Calculated properties

compound	space group	system	theory	remark	result	experimental value
InGaO3	#161	-	PW91	-	E_form -1.69 eV/atom	-
A-type Gd2O3 (0001) surface	-	11.7 Å thick layer	PBEsol	-	surface energy γ 0.86 J/m²	-
GaInAsSb	#160	-	PBEsol	-	volume per atom 29.1 Å³/atom	-
AlRu	-	film, in (110) orientation,, about 8 Å thick, with zirconium in place of the outermost aluminum	LDA	-	density of states within about 0.2 eV of the Fermi energy 0.744 states/eV per atom	-
RuIr	R-3m	(11-20) surface, 4.0 Å film	PBEsol	-	work function 4.76 eV	-
TeSe5	P1	neutral Se vacancy (site 2 of 5), 30-atom cell	PBE	-	calculated largest energy gap near the Fermi level 0.302 eV; calculated HOMO-LUMO gap 0.302 eV	-
Mg4CdO5 (010) surface	#71	6.6 Å thick layer	PBE	-	conduction band minimum below the vacuum level 2.87 eV	-
Ni2PAsS2	P21	-	PET-OMat-S (machine-learned potential)	-	E_form -0.35 eV/atom	-
Al2PAs (11-20) surface	#160	3.9 Å thick layer	PBE0@PBE	-	ionization potential (IP) 6.65 eV	-
NiAl5 (001) surface	#10	19.7 Å thick layer	PBEsol	-	calculated bandgap energy 0.00 eV	-
Ga3Al4As7	#8	neutral vacancy on the arsenic sublattice (VAs) (site 7 of 7), pure-element reservoirs, 42-atom supercell	PBE	-	ΔEf 3.83 eV	-
Ca2CuO3	-	film, in (001) orientation,, about 12 Å thick, with magnesium in place of the outermost calcium	PBE+D3(BJ)	-	work function 3.98 eV	-
AuAg	R-3m	(11-20) surface, 4.3 Å film	PBEsol	-	density of states within about 0.2 eV of the Fermi energy 0.252 states/eV per atom	-
Y3LuO6	R3	-	mBJ	doubtful	hole effective mass (harmonic mean over directions) 2.622 mₑ	-
CsCl-type CoSi	Pm-3m	(110) surface, 5.9 Å film	PBE	-	work function 4.94 eV	CoSi (P213): work function 4.87 eV (polycrystal)
Sn4GeSeTe4 (11-20) surface	#160	6.5 Å thick layer	r2SCAN	-	surface energy γ 0.33 J/m²	-
Ta4VC5	#71	-	PBEsol	-	density of states within about 0.2 eV of the Fermi energy 0.396 states/eV per atom	-
TiNb2N3 (010) surface	#63	7.6 Å thick layer	PBEsol	-	work function 3.80 eV	-
SnGe3 (11-20) surface	#160	6.3 Å thick hydrogen-passivated film	LDA	doubtful: it includes the strain energy of another functional's geometry	excess energy per unit surface area vs. the bulk and free H2 molecules 0.200 J/m²	-
Ti	Cmcm	-	PBE	-	volume per atom 17.3 Å³/atom	Ti (P63/mmc): volume 17.64 Å³/atom (diffraction)
Ti2HgSn	Pmmm	(110) surface, 4.8 Å film	PBEsol	-	surface energy γ 1.24 J/m²	-
LiNbO3-type LiTaO3	-	-	PBEsol	-	calculated bandgap energy 3.75 eV	band gap 4.7 eV
tellurite (TeO2)	-	two-dimensional crystal, number of layers: 1	SevenNet-0+D3(BJ) (machine-learned potential)	-	energy of cleavage 0.58 J/m²	-
In2Al3P5	#8	-	PBE	-	calculated largest energy gap near the Fermi level 1.588 eV; calculated HOMO-LUMO gap 1.588 eV	-